C5H8N6O (P21/c): calculated and measured properties

### Volume
| source | value | notes |
|---|---|---|
| r2SCAN+rVV10 | 9.66 Å³/atom | calculated |
| expt. | 10.14 Å³/atom | 123 K, diffraction |